First-principles data

[r2SCAN+D3(BJ)] B1 ZnSe: volume per atom = 18.4 Å³ per atom [experimental value: ZnSe (F-43m): volume = 22.76 Å³/atom (diffraction)]
[DFT (PBE)] WNbCSi in Pmm2: density of states within about 0.2 eV of the Fermi energy = 0.461 states/eV per atom, average Fermi velocity = 3.958 10⁵ m/s
[DFT-LDA] PtTe in P42/mmc: density of states within about 0.4 eV of the Fermi energy = 0.215 states/eV per atom
[MACE-MPA-0 (machine-learned potential)] Al₂GaN₃ in Immm: lowest optical phonon frequency at Γ (imaginary shown as negative) = 155.1 cm^-1
[DFT (PBEsol)] BaSi₂ in P3̄m1, on the lattice of CaSi2: theoretical E_gap = 0.00 eV [experimental value: unstrained BaSi2 (Pnma): band gap = 1.24 eV (diffuse reflectance)]
[DFT (PBE)] Ni₃CdN in Pm3̄m: density of states within about 0.2 eV of the Fermi energy = 0.633 states/eV per atom
[r2SCAN meta-GGA] TiVMoC₂ in R3m: theoretical E_gap = 0.00 eV
[B3LYP] ScAlN2 in P4/mmm: theoretical direct gap Eg,dir = 2.288 eV
[PBE0@PBE] Ga₂AlN₃ in P3m1, +3% biaxial strain in the (0001) plane, other dimensions held: theoretical direct gap Eg,dir = 3.783 eV [experimental value: Ga2AlN3 (alloy, P63mc): band gap = 4.09 eV (film, photoluminescence peak)]
[DFT (PBE)] PdNiSi4 in P4/mmm: theoretical E_gap = 0.00 eV
[DFT (PBEsol)] antiperovskite MgCNi₃, -2.4% biaxial strain in the (001) plane: volume per atom = 10.4 Å³ per atom
[r2SCAN meta-GGA] NbSiC₂ in P3m1 (remark: doubtful): phonon contribution to the basal-plane electrical resistivity at 300 K = 156.2 uOhm cm, c-axis electron-phonon resistivity at 300 K = 124.4 uOhm cm, EPC constant λ = 2.222, electron mean free path λ (300 K) = 0.981 nm
[LAK] ZnTe in F-43m, -3.6% biaxial strain in the (001) plane, other dimensions held: hole eff. mass (directional harmonic avg.) = 0.243 m_0, elastic strain energy = 31.64 meV atom⁻¹, average in-plane stress (tensile positive) = -4.621 GPa [experimental value: unstrained ZnTe (zincblende, F-43m): hole mass = 0.65 m_e]
[DFT (PBE)] NbP in I41md: lowest optical phonon frequency at Γ (imaginary shown as negative) = 182.2 cm^-1
[DFT (PBEsol)] rock-salt CaS: volume per atom = 22.4 Å³ per atom [experimental value: volume = 23.03 Å³/atom (diffraction)]
[PET-MAD-S 1.6 (machine-learned potential)] AlBP₂ in R3m, -0.8% uniaxial strain along [0001]: lowest optical phonon frequency at Γ (imaginary shown as negative) = 141.4 cm^-1
[DFT (PBEsol)] niccolite (NiAs), -0.75% uniaxial strain along [0001]: density of states within about 0.2 eV of the Fermi energy = 0.565 states/eV per atom, average Fermi velocity = 5.666 10⁵ m/s, intraband plasma frequency ωp (isotropic average) = 6.564 eV, ħω_p,ab = 6.553 eV, Drude plasma energy ħω_p along the c axis = 6.585 eV, product of resistivity and electron mean free path, averaged over directions = 7.904 10⁻¹⁶ Ω m²
[DFT (PBEsol)] ScBO₃ in R3̄c, on the lattice of LuBO3: average nearest-neighbor distance = 1.567 angstrom, Sc-site bond length averaged over the 6 nearest neighbours = 2.220 angstrom
[DFT (PBEsol)] VZrCSi in P4/mmm, on the lattice of HfZrCSi: net spin moment = 0.00 Bohr magnetons per atom
[DFT-LDA] gamma-TiCu in P4/nmm: density of states within about 0.2 eV of the Fermi energy = 0.605 states/eV per atom, average Fermi velocity = 3.947 10⁵ m/s
[MACE-MPA-0 (machine-learned potential)] Ir₂B in Fm3̄m: formation enthalpy = -0.02 eV/atom
[DFT (PBEsol)] ordered Sc₀.₅In₀.₅N in R3m (remark: without LO-TO splitting): highest Γ-point phonon frequency = 588 cm^-1
[PET-OMAD-S (machine-learned potential)] ordered Si₀.₅Sn₀.₅ in P3m1: elastic modulus C44 = 24.28 GPa, isotropic Poisson ratio (VRH) = 0.292, empirically predicted hardness HV = 4.181 GPa, aggregate compressional wave velocity VP = 4.559 km/s, vt (polycrystal) = 2.471 km/s, elastic-constant Debye temperature TD = 274.1 K
[PBEsol+SOC] AlSb, +3% uniaxial strain along [001], other dimensions held: elastic strain energy = 6.371 meV atom⁻¹, uniaxial stress (+ tensile, − compressive) = 2.336 GPa
[MACE-MPA-0+D3(BJ) (machine-learned potential)] ZnCS3 in R-3c: volume per atom = 16.9 Å³ per atom
[DFT-LDA] CaCN₂ in R3̄m: hole eff. mass (directional harmonic avg.) = 0.763 m_0
[r2SCAN meta-GGA] VTaSi₂ in P6̄m2 (remark: doubtful): net spin moment = 0.24 Bohr magnetons per atom
[DFT (PBEsol)] rock-salt MgSe in Fm3̄m, +3.6% shear strain between [110] and [001]: bulk modulus B = 65 GPa [experimental value: MgSe (Fm-3m): bulk modulus = 62.8 GPa (powder, energy-dispersive X-ray diffraction under pressure)]
[DFT (PBE)] bcc V, -0.5% biaxial strain in the (001) plane: theoretical E_gap = 0.00 eV [experimental value: unstrained V (Im-3m): band gap = 0 eV (a metal, no gap)]
[DFT (PBEsol)] TiBr₂ in Fm3̄m: net spin moment = 0.67 Bohr magnetons per atom
[DFT-LDA] Pd₂CuSb in P3m1: volume per atom = 16.0 Å³ per atom
[PET-OMat-S (machine-learned potential)] MgInAlO4 in R3m: lowest optical phonon frequency at Γ (imaginary shown as negative) = 117.7 cm^-1, lattice thermal conductivity at 300 K, averaged over x, y and z = 17.93 W m⁻¹ K⁻¹, κ_lat ⊥ c at 300 K = 21.58 W m⁻¹ K⁻¹, lattice thermal conductivity parallel to c (300 K) = 10.65 W m⁻¹ K⁻¹, direction-averaged lattice contribution to the thermal conductivity at 300 K with every element isotopically pure = 18.05 W m⁻¹ K⁻¹